formula; symmetry; method; remark; result; experiment
Sr3YFeO6; R-3c, No. 167; r²SCAN+U; -; "dE_g/dP -10.9 meV/GPa; theoretical bandgap volume deformation potential αV 1.21 eV; theoretical direct-gap volume deformation potential aV 1.15 eV; log-log slope of magnetic moment versus volume 0.02; bulk modulus under hydrostatic loading 111 GPa"; -
beta-tin difluoride; -; r2SCAN; -; "dE_g/dP -4.9 meV/GPa; theoretical bandgap volume deformation potential αV 0.06 eV; theoretical direct-gap volume deformation potential aV 0.02 eV; bulk modulus under hydrostatic loading 11.5 GPa"; SnF2 (monoclinic, C2/c): bulk modulus = 17.19 GPa (single crystal, 293 K, adiabatic, Hill average of single-crystal constants, ultrasonic pulse)
spiroffite-type Co2Te3O8; -; r²SCAN+U; -; "dE_g/dP -92.7 meV/GPa; theoretical bandgap volume deformation potential αV 4.93 eV; theoretical direct-gap volume deformation potential aV 4.98 eV; log-log slope of magnetic moment versus volume 0.04; bulk modulus under hydrostatic loading 53.2 GPa"; bulk modulus = 40 GPa (powder, synchrotron X-ray diffraction in neon)
Sr6FeN5; P6_3/mcm, No. 193; r2SCAN; -; "dE_g/dP 3.0 meV/GPa; theoretical bandgap volume deformation potential αV -0.20 eV; log-log slope of magnetic moment versus volume 0.20; bulk modulus under hydrostatic loading 67.9 GPa"; -
AuZrF6; P-1; r²SCAN+rVV10; -; "dE_g/dP 1.4 meV/GPa; theoretical bandgap volume deformation potential αV -0.04 eV; theoretical direct-gap volume deformation potential aV 0.04 eV; log-log slope of magnetic moment versus volume 0.02; bulk modulus under hydrostatic loading 29.4 GPa"; -
C6H4PbS2; P2_1/c, No. 14; r²SCAN+rVV10; -; "dE_g/dP -51.6 meV/GPa; theoretical bandgap volume deformation potential αV 1.39 eV; theoretical direct-gap volume deformation potential aV 0.02 eV; bulk modulus under hydrostatic loading 26.9 GPa"; -
Ba3CuTa2O9; C2/m; r2SCAN; -; "dE_g/dP -6.3 meV/GPa; theoretical bandgap volume deformation potential αV 0.90 eV; theoretical direct-gap volume deformation potential aV 0.97 eV; log-log slope of magnetic moment versus volume -0.07; bulk modulus under hydrostatic loading 143 GPa"; -
Sr2VS4; Pnn2, No. 34; r²SCAN+rVV10; -; "dE_g/dP -19.1 meV/GPa; theoretical bandgap volume deformation potential αV 0.74 eV; theoretical direct-gap volume deformation potential aV 0.74 eV; log-log slope of magnetic moment versus volume 0.11; bulk modulus under hydrostatic loading 38.7 GPa"; -
Cs2K2B10O17; C2/c; r2SCAN; -; "dE_g/dP 183 meV/GPa; theoretical bandgap volume deformation potential αV -4.97 eV; theoretical direct-gap volume deformation potential aV -5.07 eV; bulk modulus under hydrostatic loading 27.1 GPa"; -
lithium metatantalate; C2/m, No. 12; r2SCAN; -; "dE_g/dP 6.2 meV/GPa; theoretical bandgap volume deformation potential αV -0.41 eV; theoretical direct-gap volume deformation potential aV -0.63 eV; bulk modulus under hydrostatic loading 67.2 GPa"; LiTaO3 (R3c): bulk modulus = 125.9 GPa (single crystal, 298 K, constant E, Reuss value from measured single-crystal elastic constants)
Ag3SnF7; Cm, No. 8; r2SCAN; -; "dE_g/dP -27.1 meV/GPa; theoretical bandgap volume deformation potential αV 1.53 eV; bulk modulus under hydrostatic loading 56.2 GPa"; -
KFeF3; Cmmm; r²SCAN+U; -; "dE_g/dP 16.1 meV/GPa; theoretical bandgap volume deformation potential αV -1.25 eV; theoretical direct-gap volume deformation potential aV -1.19 eV; log-log slope of magnetic moment versus volume 0.07; bulk modulus under hydrostatic loading 77.6 GPa"; -
zinc nickel cyanide; P4_2/mcm, No. 132; r2SCAN; -; "dE_g/dP 36.5 meV/GPa; theoretical bandgap volume deformation potential αV -1.42 eV; bulk modulus under hydrostatic loading 39.1 GPa"; -
alpha-manganese(II) molybdate; C2/m, No. 12; r²SCAN+U; -; "dE_g/dP -80.4 meV/GPa; theoretical bandgap volume deformation potential αV 6.86 eV; theoretical direct-gap volume deformation potential aV 6.58 eV; log-log slope of magnetic moment versus volume 0.11; bulk modulus under hydrostatic loading 85.4 GPa"; -
Na2BaFeV2O8; C2/m, No. 12; r²SCAN+U; -; "dE_g/dP -50.8 meV/GPa; theoretical bandgap volume deformation potential αV 4.01 eV; theoretical direct-gap volume deformation potential aV 3.62 eV; log-log slope of magnetic moment versus volume -0.05; bulk modulus under hydrostatic loading 78.9 GPa"; -
Li3Ba2NbN4; C2/c, No. 15; r2SCAN; -; "dE_g/dP 26.9 meV/GPa; theoretical bandgap volume deformation potential αV -1.78 eV; theoretical direct-gap volume deformation potential aV -2.58 eV; bulk modulus under hydrostatic loading 66.2 GPa"; -
Sn3(PO4)F3; R3, No. 146; r2SCAN; -; "dE_g/dP -53.1 meV/GPa; theoretical bandgap volume deformation potential αV 0.91 eV; theoretical direct-gap volume deformation potential aV 2.81 eV; bulk modulus under hydrostatic loading 17.2 GPa"; -
Cs2NiP2S6; P21/c; r²SCAN+rVV10; -; "dE_g/dP -23.0 meV/GPa; theoretical bandgap volume deformation potential αV 0.47 eV; theoretical direct-gap volume deformation potential aV 0.42 eV; log-log slope of magnetic moment versus volume -0.01; bulk modulus under hydrostatic loading 20.4 GPa"; -
4H-germanium; -; r2SCAN; -; "dE_g/dP 43.0 meV/GPa; theoretical bandgap volume deformation potential αV -3.07 eV; theoretical direct-gap volume deformation potential aV -3.07 eV; bulk modulus under hydrostatic loading 71.5 GPa"; Ge (diamond, Fd-3m): pressure slope of the gap = 50 meV/GPa (290 K), bulk modulus = 77.2 GPa (298 K)
K3Ta3Si2O13; P-62m, No. 189; r2SCAN; -; "dE_g/dP 45.4 meV/GPa; theoretical bandgap volume deformation potential αV -5.26 eV; theoretical direct-gap volume deformation potential aV -5.26 eV; bulk modulus under hydrostatic loading 116 GPa"; -
SrIn2F8; C2/m; r2SCAN; -; "dE_g/dP 57.0 meV/GPa; theoretical bandgap volume deformation potential αV -5.97 eV; theoretical direct-gap volume deformation potential aV -5.94 eV; bulk modulus under hydrostatic loading 105 GPa"; -
TiNbO4; Cm, No. 8; r²SCAN+U; -; "dE_g/dP -5.1 meV/GPa; theoretical bandgap volume deformation potential αV 1.10 eV; theoretical direct-gap volume deformation potential aV 0.63 eV; log-log slope of magnetic moment versus volume 0.27; bulk modulus under hydrostatic loading 216 GPa"; -
RbPb2Br5; I4/mcm; r²SCAN+rVV10; -; "dE_g/dP -42.4 meV/GPa; theoretical bandgap volume deformation potential αV 0.83 eV; theoretical direct-gap volume deformation potential aV 1.97 eV; bulk modulus under hydrostatic loading 19.6 GPa"; -
Ba2CdBi2; Cmc2_1, No. 36; r²SCAN+rVV10; -; "dE_g/dP 59.3 meV/GPa; theoretical bandgap volume deformation potential αV -1.69 eV; theoretical direct-gap volume deformation potential aV -1.69 eV; bulk modulus under hydrostatic loading 28.5 GPa"; -
C20H16Cu2N4O21V8; P-1; r²SCAN+rVV10; -; "dE_g/dP 3.8 meV/GPa; theoretical bandgap volume deformation potential αV -0.07 eV; theoretical direct-gap volume deformation potential aV -0.16 eV; log-log slope of magnetic moment versus volume 0.02; bulk modulus under hydrostatic loading 18.9 GPa"; -
C22H32Na2O16; P-1; r²SCAN+rVV10; -; "dE_g/dP -69.4 meV/GPa; theoretical bandgap volume deformation potential αV 1.31 eV; theoretical direct-gap volume deformation potential aV 0.99 eV; bulk modulus under hydrostatic loading 18.9 GPa"; -
AgTa(PO4)2; C2/m, No. 12; r2SCAN; -; "dE_g/dP -202 meV/GPa; theoretical bandgap volume deformation potential αV 2.32 eV; theoretical direct-gap volume deformation potential aV 1.96 eV; bulk modulus under hydrostatic loading 11.5 GPa"; -
sodium tetrafluoroaurate(III); I4/mcm, No. 140; r2SCAN; -; "dE_g/dP -26.2 meV/GPa; theoretical bandgap volume deformation potential αV 1.03 eV; theoretical direct-gap volume deformation potential aV 1.03 eV; bulk modulus under hydrostatic loading 39.3 GPa"; -
C10H18O4; P-1; r²SCAN+rVV10; -; "dE_g/dP -113 meV/GPa; theoretical bandgap volume deformation potential αV 1.44 eV; theoretical direct-gap volume deformation potential aV 1.18 eV; bulk modulus under hydrostatic loading 12.8 GPa"; -
elpasolite-type Rb2NaAlF6; -; r2SCAN; -; "dE_g/dP 154 meV/GPa; theoretical bandgap volume deformation potential αV -7.75 eV; theoretical direct-gap volume deformation potential aV -7.75 eV; bulk modulus under hydrostatic loading 50.4 GPa"; -
NaEr(SO4)2; P2_1/m, No. 11; r2SCAN; 4f levels left out; "dE_g/dP -24.6 meV/GPa; theoretical bandgap volume deformation potential αV 0.93 eV; theoretical direct-gap volume deformation potential aV 1.32 eV; bulk modulus under hydrostatic loading 38.0 GPa"; -
SrNiCr2O8; R-3; r²SCAN+U; -; "dE_g/dP -20.3 meV/GPa; theoretical bandgap volume deformation potential αV 1.24 eV; theoretical direct-gap volume deformation potential aV 1.03 eV; log-log slope of magnetic moment versus volume -0.01; bulk modulus under hydrostatic loading 61.1 GPa"; -